Calculated properties

- SrIn<sub>3</sub> (Pm-3m, cubic): r²SCAN (remark: doubtful) average DOS within approximately ±0.2 eV of the Fermi level 0.498 states/eV per atom, mean magnitude of the group velocity on the Fermi surface 8.386 10⁵ m/s
- TiCoPtAl (F-43m, cubic): r²SCAN+rVV10 average DOS within approximately ±0.2 eV of the Fermi level 0.200 states/eV per atom, mean magnitude of the group velocity on the Fermi surface 2.923 10⁵ m/s, spin polarization P close to the Fermi level 84.47 %, G<sub>VRH</sub> 92.63 GPa, modulus of elasticity (Hill average) 239.7 GPa, c<sub>11</sub> 267.1 GPa
- SiCAs<sub>2</sub> (Pmn2<sub>1</sub>, orthorhombic): r²SCAN+D3(BJ) average DOS within approximately ±0.2 eV of the Fermi level 0.051 states/eV per atom
- Mn<sub>4</sub>PtPd<sub>2</sub>Ni<sub>3</sub> (P4mm, tetragonal): PBEsol average DOS within approximately ±0.2 eV of the Fermi level 0.872 states/eV per atom, spin polarization P close to the Fermi level -8.23 %, G<sub>VRH</sub> 51.04 GPa, modulus of elasticity (Hill average) 139.6 GPa, c<sub>11</sub> 217.9 GPa, c<sub>12</sub> 147.1 GPa
- Zr<sub>3</sub>Nb<sub>3</sub>Ir<sub>2</sub> (Pmm2, orthorhombic): r²SCAN+rVV10+SOC average DOS within approximately ±0.2 eV of the Fermi level 0.797 states/eV per atom
- A15 V3Ge (Pm-3n), +3.38% shear strain between [001] and [110]: LDA average DOS within approximately ±0.2 eV of the Fermi level 1.496 states/eV per atom, strain energy per atom 2.119 meV per atom, τ<sub>shear</sub> 2.207 GPa
- Sc4As2SbSe (P2/m), +3.6% biaxial strain in the (001) plane: PBEsol average DOS within approximately ±0.2 eV of the Fermi level 0.314 states/eV per atom, strain energy per atom 23.10 meV per atom, direction-averaged in-plane stress σ<sub>ip</sub> (positive for tension) 4.804 GPa
- TiPdSi (P-62m): mBEEF average DOS within approximately ±0.2 eV of the Fermi level 0.514 states/eV per atom, total energy with respect to the Pnma structure 40.18 meV per atom
- CuPtNi2Al2 (Amm2): PBEsol average DOS within approximately ±0.2 eV of the Fermi level 0.434 states/eV per atom
- W3Mo5 (Imm2), on the lattice of Nb3Mo5: HSE06 average DOS within approximately ±0.2 eV of the Fermi level 0.411 states/eV per atom
- Ta<sub>5</sub>Ag<sub>3</sub> (C2/m, monoclinic), biaxially strained by +1.6% in the (010) plane, cell otherwise fixed: LDA average DOS within approximately ±0.2 eV of the Fermi level 0.884 states/eV per atom
- ZnRhSi<sub>2</sub> (P4/nmm, tetragonal): PBEsol average DOS within approximately ±0.2 eV of the Fermi level 0.301 states/eV per atom, G<sub>VRH</sub> 37.01 GPa, modulus of elasticity (Hill average) 102.2 GPa, c<sub>11</sub> 177.5 GPa, c<sub>12</sub> 135.6 GPa, c<sub>13</sub> 89.78 GPa
- Mn<sub>2</sub>FePt<sub>2</sub>CoAl<sub>2</sub> (P-4m2, tetragonal): vdW-DF-cx average DOS within approximately ±0.2 eV of the Fermi level 0.406 states/eV per atom, spin polarization P close to the Fermi level 88.89 %, max. atomic spin moment m<sub>s</sub> 3.059 μB
- A15 V<sub>3</sub>Pb: rSCAN average DOS within approximately ±0.2 eV of the Fermi level 1.298 states/eV per atom
- Zr3Rh2Ga4 (P-6), at 4 GPa: r²SCAN average DOS within approximately ±0.2 eV of the Fermi level 0.342 states/eV per atom
- AgAl<sub>7</sub> (Fm-3m, cubic): N12 average DOS within approximately ±0.2 eV of the Fermi level 0.280 states/eV per atom
- Au<sub>2</sub>CdGeSe<sub>2</sub>Te<sub>2</sub> (Fmm2, orthorhombic): PBEsol average DOS within approximately ±0.2 eV of the Fermi level 0.139 states/eV per atom
- Ru<sub>8</sub>Ge (I4/mmm, tetragonal): r²SCAN+rVV10 average DOS within approximately ±0.2 eV of the Fermi level 0.835 states/eV per atom
- ordered Sn<sub>0.5</sub>Ge<sub>1.5</sub>Pb<sub>3</sub> (Imm2, orthorhombic): MS0 average DOS within approximately ±0.2 eV of the Fermi level 0.202 states/eV per atom
- CaLaAuCd (F-43m): optB86b-vdW average DOS within approximately ±0.2 eV of the Fermi level 0.729 states/eV per atom, mean magnitude of the group velocity on the Fermi surface 4.214 10⁵ m/s
- TaW<sub>3</sub>C<sub>2</sub>N<sub>2</sub> (Cm, monoclinic), -1.6% strain applied along the [001] axis: optB88-vdW average DOS within approximately ±0.2 eV of the Fermi level 0.214 states/eV per atom
- SmCo3B2 (P6/mmm), -2.4% uniaxial strain along [0001]: PBEsol+SOC average DOS within approximately ±0.2 eV of the Fermi level 1.756 states/eV per atom, max. atomic spin moment m<sub>s</sub> 5.247 μB, largest absolute orbital contribution to an atom's magnetic moment 2.174 μB
- antiperovskite tetracobalt nitride, pressure: 16 GPa: r²SCAN average DOS within approximately ±0.2 eV of the Fermi level 0.986 states/eV per atom, spin polarization P close to the Fermi level -79.64 %, max. atomic spin moment m<sub>s</sub> 2.064 μB; vs experimental value: Co4N (Pm-3m): ordered moment 1.48 μB (film, for Co, 300 K, XMCD)
- TiMoSe<sub>2</sub>Te<sub>2</sub> (P3m1, trigonal): r²SCAN+rVV10 (remark: doubtful: the average over energy may be far from the value at the Fermi level itself, and can even change the other way) average DOS within approximately ±0.2 eV of the Fermi level 0.234 states/eV per atom
- Co<sub>2</sub>PtTiSi<sub>2</sub> (P-4m2, tetragonal): r²SCAN average DOS within approximately ±0.2 eV of the Fermi level 0.961 states/eV per atom
- Sc<sub>2</sub>OS<sub>2</sub> (P4/nmm, tetragonal), +2.4% biaxial strain parallel to (001): PBEsol average DOS within approximately ±0.2 eV of the Fermi level 0.202 states/eV per atom, strain energy per atom 12.44 meV per atom, direction-averaged in-plane stress σ<sub>ip</sub> (positive for tension) 4.831 GPa
- Mn<sub>2</sub>Ge (P-62m, hexagonal): PBEsol average DOS within approximately ±0.2 eV of the Fermi level 0.587 states/eV per atom, spin polarization P close to the Fermi level 3.36 %, max. atomic spin moment m<sub>s</sub> 2.956 μB
- TiAg (P4/mmm): LDA average DOS within approximately ±0.2 eV of the Fermi level 1.113 states/eV per atom, mean magnitude of the group velocity on the Fermi surface 4.060 10⁵ m/s, G<sub>VRH</sub> 43.91 GPa, modulus of elasticity (Hill average) 119.3 GPa, c<sub>11</sub> 179.3 GPa, c<sub>12</sub> 117.3 GPa
- Nb (niobium) (Im-3m, cubic): WC average DOS within approximately ±0.2 eV of the Fermi level 1.575 states/eV per atom, mean magnitude of the group velocity on the Fermi surface 5.459 10⁵ m/s
- TaCoNiTi (F-43m, cubic): LDA average DOS within approximately ±0.2 eV of the Fermi level 1.294 states/eV per atom, mean magnitude of the group velocity on the Fermi surface 3.079 10⁵ m/s, max. atomic spin moment m<sub>s</sub> 0.000 μB
- CaVCrB<sub>6</sub> (Imm2, orthorhombic), +1.6% biaxial strain parallel to (001): HSE12s average DOS within approximately ±0.2 eV of the Fermi level 0.309 states/eV per atom, strain energy per atom 6.796 meV per atom, direction-averaged in-plane stress σ<sub>ip</sub> (positive for tension) 7.172 GPa
- Sn3S2Te4 (P3m1): HSE06 average DOS within approximately ±0.2 eV of the Fermi level 0.122 states/eV per atom